Simulation summary

CaC2-I (uniaxial strain ∥ [110]: +1%) was studied in r2SCAN meta-GGA, where its volume equals 16.1 Å³/atom. In the lab, unstrained CaC2 (P-1) shows a volume of 16.32 Å³/atom (diffraction).
wurtzite GeC (space group P63mc) (-1% biaxial strain in the (0001) plane) was studied in DFT (PBEsol), where its lattice constant a equals 3.196 Å, its lattice constant c equals 5.324 Å, its density equals 5.968 g/cm³, its mean distance to the nearest neighbour equals 1.965 Å, its shortest distance from C to its first shell of neighbours equals 1.965 Å and its longest distance from C to its first shell of neighbours equals 1.987 Å.
low cristobalite (SiO2) was studied in DFT (PBEsol), where its elastic constant C33 equals 45.21 GPa, its elastic constant C44 equals 71.07 GPa, its Poisson's ratio (Hill average) equals -0.229, its longitudinal speed of sound in a polycrystal equals 5.487 km/s, its transverse speed of sound in a polycrystal equals 4.226 km/s and its elastic Debye temperature equals 546.1 K. Measurements on SiO2 (P41212) find a C33 of 42.4 GPa (Brillouin scattering), a C44 of 67.2 GPa (single crystal, Brillouin scattering), a Poisson's ratio of -0.166 (α-cristobalite, 298 K, isotropic aggregate average from single-crystal elastic constants) and a Debye temperature of 475 K (cristobalite, low-temperature limit). Measurements on SiO2 (amorphous, fused quartz) find a transverse speed of sound of 3764 m/s. Measurements on SiO2 (quartz, P3121) find a longitudinal speed of sound of 5.97 km/s (mean over crystal orientations).
Within PET-OMat-S (machine-learned potential), periclase (MgO) (ε_biax = +2% in the (110) plane) is found to have a volume of 10.0 Å³/atom. When unstrained MgO (Fm-3m) is measured, the volume is 9.44 Å³/atom (diffraction).
Within PET-OMat-S (machine-learned potential), calcite-type GaBO3 (space group R-3c) is found to have a mean lattice thermal conductivity at 300 K of 12.40 W/(m K), a lattice thermal conductivity across the c axis at 300 K of 11.80 W/(m K), a lattice thermal conductivity along the c axis at 300 K of 13.61 W/(m K) and a mean lattice thermal conductivity at 300 K with a single isotope of each element of 12.63 W/(m K).
B2NP (space group P3m1, No. 156) (+1.5% biaxial strain in (0001), no Poisson relaxation) was studied in r2SCAN meta-GGA, where its hole mass (harmonic mean over directions) equals 0.314 m_e.
CaCl2 (space group Fm-3m) (on the lattice of SrCl2) was studied in DFT (PBEsol), where its calculated band gap equals 4.74 eV. In experiments on unstrained CaCl2 (Pnnm), the band gap is 10.5 eV (single crystal, XPS and quantum yield).
Within PBEsol on HSE06 bands + SOC, rock-salt BaS (space group Fm-3m) (-1.6% biaxial strain in the (110) plane) is found to have an electron mobility at 300 K (mean over directions) of 43.08 cm²/(V s), an electron mobility at 300 K (in the strained plane, on average) of 42.85 cm²/(V s) and an electron mobility at 300 K (normal to the strained plane) of 43.52 cm²/(V s).
Within WC, zinc-blende AlP (space group F-43m) is found to have a calculated smallest direct gap of 3.124 eV. As measured, AlP (F-43m) has a smallest direct gap of 3.62 eV (zincblende, 298 K).
Within DFT (PBEsol), Ba2SeO (space group P4/mmm) is found to have a volume of 29.2 Å³/atom.
Na2HgO2 (space group I4/mmm, No. 139) (ε_biax = -4.5% in the (001) plane) was studied in PBE+D3(BJ), where its energy relative to the unstrained cell equals 22.79 meV/atom and its mean in-plane stress, positive in tension equals -5.667 GPa.
tetragonal YC2 (space group I4/mmm, No. 139) was studied in r2SCAN meta-GGA, where its density of states within about 0.2 eV of the Fermi level equals 0.243 states/eV per atom, its mean Fermi velocity equals 9.644 10⁵ m/s, its Drude plasma energy (mean over directions) equals 7.004 eV, its Drude plasma energy (in the basal plane) equals 6.431 eV, its Drude plasma energy (along c) equals 8.028 eV and its resistivity times mean free path, ρλ (mean over directions) equals 10.52 10⁻¹⁶ Ω m².
Within PW91, cubic perovskite CsCdBr3 (space group Pm-3m) is found to have a volume of 35.7 Å³/atom. In experiments on it, the volume is 30.28 Å³/atom (diffraction).
Within PBE+D3(BJ)+SOC, NiAs-type SnCu (ε_biax = -1.2% in the (0001) plane) is found to have a volume of 18.1 Å³/atom. Measurements on unstrained SnCu (P63/mmc) find a volume of 19.33 Å³/atom (diffraction).
Within PET-OMAD-S (machine-learned potential), TaP (space group P-6m2, No. 187) is found to have a bulk modulus of 198 GPa. When TaP (I41md) is measured, the bulk modulus is 225 GPa (synchrotron XRD in a diamond anvil cell).
AgCu2Ge (space group Fm-3m, No. 225) was studied in DFT-LDA, where its density of states within about 0.2 eV of the Fermi level equals 0.229 states/eV per atom and its mean Fermi velocity equals 10.11 10⁵ m/s.
KZnSb (space group P-6m2, No. 187) was studied in HSE06@PBE, where its calculated band gap equals 1.23 eV.
Within DFT-LDA, wurtzite ZnS (space group P63mc) (at 2.5 GPa) is found to have a volume of 18.0 Å³/atom. When ZnS (P63mc) at ambient pressure is measured, the volume is 19.81 Å³/atom (diffraction).
SrClF (space group F-43m, No. 216) was studied in vdW-DF-C09 (remark: doubtful: the cell and its end members may not have kept one structure), where its energy of mixing from SrF2 and SrCl2 in the Fm-3m structure equals 200.7 meV/atom.
O3-NaScO2 (ε_biax = -1% in the (0001) plane) was studied in PET-OMat-S (machine-learned potential), where its energy relative to the unstrained cell equals 2.377 meV/atom and its mean in-plane stress, positive in tension equals -3.229 GPa.
rock-salt LiBr (space group Fm-3m) was studied in DFT (PBEsol), where its volume equals 19.8 Å³/atom. As measured, it has a volume of 20.81 Å³/atom (diffraction).
RhRu3 (space group P-6m2) was studied in MACE-MPA-0 (machine-learned potential) (remark: without LO-TO splitting), where its highest zone-center phonon frequency equals 228 cm-1.
Within PBE+D3(BJ), ZnTe (space group F-43m) is found to have a volume of 28.2 Å³/atom. Experiment gives ZnTe (F-43m) a volume of 28.22 Å³/atom (diffraction).
NaNO2 (space group Imm2, No. 44) (ε_biax = -1% in the (010) plane) was studied in HSE06@PBE, where its calculated band gap equals 4.33 eV. When unstrained NaNO2 (Imm2) is measured, the optical gap is 3.14 eV (single crystal, 298 K, approximate, optical absorption edge).